According to r²SCAN+rVV10, Y substituting for Lu in zircon-type LuVO4 in I41/amd (1 in 6) has a computed widest band gap in the vicinity of the Fermi level of 3.319 eV and a computed occupied-unoccupied gap of 3.319 eV. Experimentally, undoped LuVO4 (I41/amd) has a band gap of 3.87 eV (luminescence excitation spectra).